{"formula": "CoPt3", "sg": "R-3m", "xc": "DFT (PBEsol)", "ΔHf [eV per atom]": 0.0}
{"formula": "Si7C", "sg": "P-4m2", "case": "-1.6% isotropic strain within the (110) plane", "xc": "Tersoff (force field)", "ΔE vs. the undeformed cell [meV/atom]": 5.019, "mean biaxial stress (tension positive) [GPa]": -2.956}
{"formula": "BaScZn2Ge2", "sg": "P-3m1", "xc": "rSCAN", "DOS within ~0.2 eV of EF [states/eV per atom]": 0.564}
{"formula": "Sr2CoIrIn4", "sg": "Amm2", "xc": "r2SCAN+rVV10", "cell volume per atom [Å3/atom]": 23}
{"formula": "Cu2ZnIn2Se2S3", "sg": "Cm", "xc": "hybrid DFT (HSE06)", "effective mass of electrons [m_0]": 0.14}
{"formula": "CaAlSi", "sg": "I41md", "xc": "DFT (r2SCAN)", "calculated density [g/cm³]": 2.393, "average nearest-neighbor distance [Å]": 2.696, "cell parameter a [Å]": 4.247, "cell length c [Å]": 14.64, "mean Ca-site bond distance (CN = 12) [Å]": 3.239}
{"formula": "Ca3BeN2O", "sg": "P4/mmm", "xc": "rMGGAC", "harmonic mean of the directional hole effective masses [m_0]": 0.743}
{"formula": "CdZn3Se3Te", "sg": "Pmm2", "case": "-1.2% [010] uniaxial strain", "xc": "hybrid DFT (HSE06)", "longest Cd–neighbour distance in the first coordination sphere [Å]": 2.643, "average transverse strain [%]": 0.354}
{"formula": "lanthanum oxybromide", "sg": "P4/nmm", "xc": "r2SCAN+SOC", "theoretical VBM–CBM gap [eV]": 4.2, "measured": "optical gap = 5.35 eV (powder, diffuse reflectance edge)"}
{"formula": "hexagonal perovskite Ba5Nb4O15", "xc": "DFT (r2SCAN)", "cell parameter a [Å]": 5.811, "cell length c [Å]": 11.82, "calculated density [g/cm³]": 6.237, "average nearest-neighbor distance [Å]": 2.097, "measured": "a = 5.79, c = 11.794 Å (powder XRD)"}
{"formula": "Fe2RuZn3", "sg": "P4/mmm", "case": "on the lattice of Fe2RuAl3", "xc": "DFT (PBEsol)", "average nearest-neighbor distance [Å]": 2.494, "average distance from the Zn site to its first coordination shell [Å]": 2.640}
{"formula": "Sc2HfO5", "sg": "C2/c", "case": "on the lattice of Lu2HfO5", "xc": "hybrid DFT (HSE06)", "theoretical VBM–CBM gap [eV]": 5.6}